First-principles data

According to SCAN, SbTe4 [P4/mcc, no. 124] has a volume of 31.9 Å³/atom.
At the SevenNet-0 (machine-learned potential) level, TaMnRuAl [F-43m, no. 216] shows a volume of 14.2 Å³/atom.
At the MACE-MPA-0 (machine-learned potential) level, YGa2N3 [Immm, no. 71] shows a volume of 11.6 Å³/atom.
At the PET-OMat-S (machine-learned potential) level, PbCdSSe [P4/mmm, no. 123] shows a volume of 25.7 Å³/atom.
According to DFT (PBE), TaNb5N6 [Pmm2] (+2% uniaxial strain along [100]) has a volume of 11.0 Å³/atom.
At the PBE+U level, V4Cr2O9F3 [Amm2, no. 38] shows a volume of 10.8 Å³/atom.
According to r2SCAN meta-GGA, stannite Cu2HgSnSe4 [I-42m] has a volume of 24.7 Å³/atom. When it is measured, the volume is 24.25 Å³/atom (diffraction).
At the MACE-MPA-0+D3(BJ) (machine-learned potential) level, Zn6S3SeTe2 [P3m1, no. 156] (-1.6% biaxial strain in the (0001) plane) shows a volume of 22.4 Å³/atom.
According to rev-vdW-DF2, PbGe2SnTe5 [P3m1, no. 156] (+3% biaxial strain in the (0001) plane) has a volume of 30.8 Å³/atom.
At the PET-MAD-S 1.6 (machine-learned potential) level, Ba2SnTiO6 [Amm2, no. 38] (+1% biaxial strain in the (001) plane) shows a volume of 13.8 Å³/atom.
According to DFT (PBEsol), Mg2TlAlCl8 [Cmmm, no. 65] (at 1.5 GPa) has a volume of 23.3 Å³/atom.
According to DFT (PBEsol), CaAu2Si2 [I4/mmm, no. 139] (at 6 GPa) has a volume of 17.6 Å³/atom. In experiments on CaAu2Si2 (I4/mmm) at ambient pressure, the volume is 18.70 Å³/atom (diffraction).